DFT results

Compound	Symmetry	Case	Functional	Remark	Result	observed
V2W2O11	R-3m	-	rVV10	-	VRH shear modulus G 25.86 GPa; Hill-averaged Young's modulus 68.41 GPa; elastic tensor component C11 162.8 GPa; elastic tensor component C12 84.61 GPa; elastic tensor component C13 35.34 GPa	-
ordered CdS0.25Se0.5Te0.25	P-4m2	at a pressure of 4 GPa	Stillinger-Weber (force field)	-	min. optical phonon freq. at Γ (imag. as negative) 63.16 cm-1	-
MoNiSi2	P4/nmm	-	LDA	-	density of states within about 0.2 eV of the Fermi energy 0.228 states/eV per atom	-
Pd2CuAs	Fm-3m	-	PBEsol	-	cell volume per atom 14.0 Å³ per atom	-
Zn2AlNO2	Cmc21	-	PBEsol+D3(BJ)	-	average electron effective mass 0.25 m₀	-
PbGe4SiN8	R3m	-	BLYP	doubtful: it includes the strain energy of another functional's geometry	formation energy per atom 0.49 eV atom⁻¹	-
SrPdSi3	I4mm	-	r2SCAN	-	elastic tensor component C33 152.0 GPa; elastic tensor component C44 60.08 GPa; Poisson's ratio (Voigt–Reuss–Hill average) 0.286; speed of sound (longitudinal, polycrystalline) 5.598 km/s; isotropic aggregate VS 3.064 km/s; Debye temperature derived from elastic moduli 383.7 K	Debye temperature 359 K (polycrystal, calorimetric, low-temperature heat capacity)
AlInSi2O7	C2	-	HSE06	-	cell volume per atom 10.7 Å³ per atom	-